DFT results

At the PW91 level, LaTiO2S [P4/mmm] shows an average volume per atom of 15 Å^3/atom.

At the vdW-DF-C09 level, ZnGe4S5 [I4/mmm] shows an average volume per atom of 19 Å^3/atom.

According to Stillinger-Weber (force field), Cd3Zn3S5Se [P3m1] (ε_[11-20] = +3%, uniaxial) has an average volume per atom of 23 Å^3/atom.

At the rev-vdW-DF2 level, CdSn2ZnO4 [P4mm] (at a pressure of 3 GPa) shows an average volume per atom of 15 Å^3/atom.

According to DFT-PBEsol, Al2PAs [P3m1] has an average volume per atom of 22 Å^3/atom.

According to PET-OMat-S (machine-learned potential), Co4HfZrSi4 [P4/mmm] has an average volume per atom of 13 Å^3/atom.

According to Tersoff (force field), Ge3Si5 [P3m1] has an average volume per atom of 21 Å^3/atom.

At the MACE-MPA-0 (machine-learned potential) level, GeGa2Te4 [I-4m2] shows an average volume per atom of 28 Å^3/atom.

According to PET-MAD-S 1.6 (machine-learned potential), tetragonal PbTiO3 [P4mm] (+0.8% isotropic strain within the (110) plane) has an average volume per atom of 13 Å^3/atom. Experiment gives unstrained PbTiO3 (P4mm) a volume of 12.62 Å³/atom (298 K, diffraction).

According to DFT-PBEsol, TaWMoAs3 [P-6m2] has an average volume per atom of 16 Å^3/atom.

At the DFT-PBEsol level, NiAs-type NbS [P63/mmc] (remark: doubtful: the cell may not be fully relaxed) shows an average volume per atom of 15 Å^3/atom. When NbS (P63/mmc) is measured, the volume is 15.42 Å³/atom (diffraction).

According to SevenNet-l3i5 (machine-learned potential), Nb7CrN8 [P-3m1] has an average volume per atom of 11 Å^3/atom.

At the DFT-PBE level, Sc3Al2N5 [R-3m] (-1.5% isotropic strain within the (0001) plane) shows an average volume per atom of 10 Å^3/atom.

According to PET-OMAD-S (machine-learned potential), ZrTaW2N4 [R-3m] has an average volume per atom of 10 Å^3/atom.

According to DFT-PBE, BaPbZr2O6 [P4/mmm] has an average volume per atom of 15 Å^3/atom.

According to MACE-MPA-0 (machine-learned potential), Cd6S3Se2Te [P3m1] has an average volume per atom of 29 Å^3/atom.

According to DFT-PBE, Mo4Mn2B [Fd-3m] has an average volume per atom of 13 Å^3/atom.

According to DFT-PBEsol, HfNbN2 [C2/m] has an average volume per atom of 11 Å^3/atom.

According to rigid-ion Morse (force field), Sr2SnZrO6 [I4/m] has an average volume per atom of 14 Å^3/atom.

According to DFT-PBEsol, ZrTi2N3 [P-3m1] (+3% biaxial strain in the (0001) plane) has an average volume per atom of 11 Å^3/atom.

According to PBE+D4, Cu6NBr3 [Fm-3m] has an average volume per atom of 17 Å^3/atom.

According to MACE-MPA-0 (machine-learned potential), Sc2ZnO4 [R3m] has an average volume per atom of 13 Å^3/atom.

According to PET-OMat-S (machine-learned potential), Hf3VB4 [Pm] has an average volume per atom of 12 Å^3/atom.

At the DFT-PBE level, Cs3Rb3O2Br2 [Fmmm] (+1.5% isotropic strain within the (001) plane) shows an average volume per atom of 39 Å^3/atom.